## BaCaZr2O6 (R3)
DFT-LDA results
density: 5.60 g/cm³

## K2TeSe2 (Imm2)
r²SCAN results
ΔH_f: -0.95 eV atom⁻¹

## Li2SiF6 (P312)
r²SCAN results
Raman shift of the strongest line above 50 cm⁻¹: 653 cm-1
Raman scattering efficiency of the strongest peak above 50 cm⁻¹: 16.6 10⁻⁹ per cm and steradian
total Raman scattering efficiency above 50 cm⁻¹ (excluding LO modes): 22.2 10⁻⁹ per cm and steradian
contribution of the strongest Raman mode to the total peak area above 50 cm⁻¹ (without longitudinal optical modes): 75 %
highest Γ-point phonon frequency without LO–TO splitting: 721 cm-1

## LiAg3 (I4/mmm)
r²SCAN results
atomic volume: 16.6 Å3/atom

## Nb4CuSi (P4/mcc)
linear response in r2SCAN results
λ_ep: 0.66

## BaSn4P5 (R-3m)
r²SCAN results
bandwidth of hyperbolic dispersion: 0.15 eV
C*_ab: 4
L* value: 76
a* value: -4
b* value: -3
minimum plasma energy over polarizations: 1.87 eV

## Na2H(OH) (P2_1/m)
r²SCAN results
calculated electronic band gap: 4.23 eV

## Hg3TiSe2F6 (P-3m1)
the Bethe-Salpeter equation (on r2SCAN's bands) results
total oscillator strength of the lowest bright exciton: 9.29 per nm³
energy of the lowest singlet exciton relative to the lowest triplet: 332.5 meV
Bethe-Salpeter binding energy E_b of the first singlet exciton: 0.474 eV
energy of the first bright exciton relative to the lowest singlet exciton: 0.000 meV

## stibioclaudetite (SbAsO3)
DD-r2SCANH with spin-orbit coupling results
calculated electronic band gap: 5.41 eV

## MgPt2Zn (I4/mmm)
GGA-PBEsol results
intrinsic (phonon-limited) resistivity along the easy transport direction at room temperature: 2.55 μΩ·cm
ratio of the largest to the smallest principal resistivity: 1.58
Ziman resistivity ρ_e-ph at T = 77 K: 0.63 μΩ·cm
temperature coefficient of resistivity (TCR) due to electron-phonon scattering at room temperature: 0.35 % per K
electron momentum relaxation time at room temperature (Drude model): 28.2 fs
DFT-PBEsol intraband plasma frequency: 7.18 eV

## SrZnSbF (P4/nmm)
r2SCAN+rVV10 results
density: 5.69 g/cm³
energy above the lowest-energy combination of other phases: -18 meV/atom
E_coh: 3.82 eV atom⁻¹

## Be2SiO4 (R-3)
HSE results
calculated electronic band gap: 7.89 eV
measured: band gap 8.5 eV (single crystal, 300 K, estimate from VUV reflection and luminescence excitation spectra)

## NbPtAu (Imm2)
GGA-PBEsol results
atomic volume: 16.1 Å3/atom

## TcRuSi2 (Fm-3m)
r²SCAN results
net magnetic moment μ: 0.00 Bohr magnetons per atom

## LiCoAs (P-62m)
r²SCAN results
ΔH_f: -0.37 eV atom⁻¹

## ScCl3 (Pm-3m)
r²SCAN results
density: 2.05 g/cm³
measured: ScCl3 (rhombohedral, R-3): density 2.39 g/cm³ (298 K, X-ray density)

## Ba2ScO3F (I4mm)
r²SCAN results
calculated electronic band gap: 4.01 eV

## Tl4V2O7 (R-3m)
r2SCAN+rVV10 results
hole effective mass averaged in the layer plane: 0.44 m₀

## K2HgSiS4 (I-4)
GGA-PBE results
calculated electronic band gap: 2.00 eV

## GeTe (Pmn2_1)
optB86b-vdW results
calculated lowest direct bandgap: 0.66 eV

## Ba(N3)Cl (P2_1/m)
r2SCAN+rVV10 results
minimum optical phonon frequency at q = 0: 64 cm-1
max. Gamma-point phonon frequency (incl. LO/TO splitting): 2210 cm-1

## L12 LaPd3
r2SCAN+rVV10 results
atomic volume: 18.2 Å3/atom
measured: volume 18.89 Å³/atom (diffraction)

## PdTiS2 (P3m1)
r2SCAN+rVV10 results
total (electronic + ionic) dielectric constant: 115.7

## Li3NbS4 (P-43m)
an independent-particle absorption spectrum (r2SCAN, shifted to HSE06's gap) results
optical birefringence at 589 nm: 0.000
index of refraction at 589 nm: 2.03
calculated optical absorption edge minus bandgap: 0.34 eV

## MgPd6SnB (P4/nmm)
a learned potential, quasi-harmonic to first order, on a structure that the potential relaxed and DFT didn't results
MLIP-predicted CLTE at room temperature, averaged over the three axes: 11.3 10⁻⁶/K
average coefficient of linear thermal expansion between 300 and 1000 K from a machine-learned interatomic potential: 11.9 10⁻⁶/K
average Grüneisen parameter at room temperature from a machine-learning potential: 2.15
thermal pressure coefficient at room temperature from a machine-learning potential: 5.58 MPa/K
a-axis CTE at room temperature (MLIP): 11.5 10⁻⁶/K
α_b (300 K, MLIP): 11.5 10⁻⁶/K

## BaZnF4 (Cmc21)
r2SCAN, for one domain at 0 K results
absolute c-axis piezoelectric strain coefficient d_33: 12.5 pC/N

## Th2Al (I4/mcm)
r2SCAN, from the Fermi surface results
mean plasma frequency: 3.98 eV

## Na3BP2 (P2_1/c)
r2SCAN+rVV10 results
atomic volume: 22.3 Å3/atom
measured: volume 23.12 Å³/atom (diffraction)

## Cs2Ag2ZrTe4 (C222)
r²SCAN results
ΔH_f: -0.96 eV atom⁻¹

## BaSbO3 (Fm-3m)
r2SCAN+rVV10 results
ΔH_f: -2.28 eV atom⁻¹

## NiHfSe2 (P3m1)
r2SCAN+rVV10 results
net magnetic moment μ: 0.00 Bohr magnetons per atom

## Na3LuTiO5 (C2)
HSE results
ion-clamped dielectric constant: 3.42
minimum optical phonon frequency at q = 0: 80 cm-1
max. Gamma-point phonon frequency (incl. LO/TO splitting): 678 cm-1